Computed values

Task: estimate the GGA-PBE result for PtNiCu2 (C2/m) (at 4.5 GPa) (remark: without LO-TO splitting).
Answer: highest Γ-point phonon frequency 260 cm-1

Task: estimate the rSCAN result for ε-Ti2N (P42/mnm) (-1.6% biaxial strain in the (001) plane).
Answer: density of electronic states g(E) within roughly 0.2 eV on either side of the Fermi level 0.457 states/eV per atom

Task: estimate the GGA-PBEsol result for WZ gallium arsenide.
Answer: direction-averaged hole mass mh (harmonic mean) 0.080 mₑ, arithmetic mean of the Voigt and Reuss shear moduli 42.78 GPa, E_Hill 106.5 GPa, C11 132.9 GPa and C12 45.25 GPa
Measurements on GaAs (F-43m) find a shear modulus of 46.6 GPa. Measurements on GaAs (phase not stated) find a hole mass of 0.082 m_e (smallest effective mass). Measurements on GaAs (zincblende, F-43m) find a Young's modulus of 120 GPa.

Q: What does PET-MAD-S 1.6 (machine-learned potential) give for rhombohedral MgZn4S3Se2 (R3m)?
A: The average volume per atom is 21.5 Å³ per atom.

Task: estimate the GGA-PBE result for tetragonal Mn2FeCo (P4mm) (ε_biax = -0.75% in the (110) plane).
Answer: a-axis length 2.811 Å, c-axis lattice parameter 5.736 Å, mass density 8.234 g/cm³, average distance from each atom to its closest neighbor 2.423 Å, minimum first-shell distance around Mn 2.427 Å and maximum first-shell bond length around manganese 2.489 Å

Q: What does revPBE give for bcc gold?
A: The density of electronic states g(E) within roughly 0.2 eV on either side of the Fermi level is 0.298 states/eV per atom and the average Fermi velocity is 13.58 10⁵ m/s.

Task: estimate the PET-OMat-S (machine-learned potential) result for 3C-SiC (F-43m) (+1% biaxial strain in the (001) plane).
Answer: average volume per atom 10.6 Å³ per atom
When unstrained SiC (F-43m) is measured, the volume is 10.35 Å³/atom (diffraction).

Task: estimate the GGA-PBE result for MgLa6Al (P4/mmm) (+3% uniaxial strain along [001]).
Answer: theoretical band gap 0.00 eV

Task: estimate the GGA-PBEsol result for PNbS4 (I-4) (-1% biaxial strain in the (001) plane).
Answer: strain energy per atom 0.147 meV atom⁻¹ and average in-plane stress (tensile positive) -0.097 GPa

Q: What does PBE+D3(BJ) give for trigonal sulfur (P3221)?
A: The C33 is 129.6 GPa, the C44 is 16.01 GPa and the Poisson's ratio (Hill) is 0.258.
In the lab, S (amorphous, glassy) shows a Poisson's ratio of 0.379 (273 K).

Task: estimate the SevenNet-0+D3(BJ) (machine-learned potential) result for MgNb2O6 (P2/c).
Answer: incompressibility 91 GPa

Task: estimate the HSEsol result for a 2D form of Hf3SnS8 (in the unit cell of SnPt3S8).
Answer: CBM depth below vacuum 6.10 eV